Calculated properties

Ti4Mn3Ru (Pmmm), -2.4% biaxial strain in the (001) plane, other dimensions held by PET-OMat-S (machine-learned potential) => energy difference ΔE with respect to the unstrained lattice 20.11 meV per atom, mean biaxial stress (tension positive) -10.44 GPa
4Hb-TaS2 (P63/mmc), +0.5% biaxial strain in the (0001) plane by r2SCAN+D3(BJ) => volume per atom 19 Å3/atom; vs experimental value: unstrained TaS2 (Fmm2): volume = 35.06 Å³/atom (diffraction)
UCo$_4$Ga (F-43m) by HISS => electronic density of states near the Fermi level (within about 0.2 eV) 0.469 states/eV per atom
ZrS3 (P21/m), +4.5% shear strain between [001] and [010] by GFN1-xTB (tight binding) (remark: doubtful: it relaxed to a cell whose proportions differ from the given one's by over 8%) => electron band mass 0.89 m_0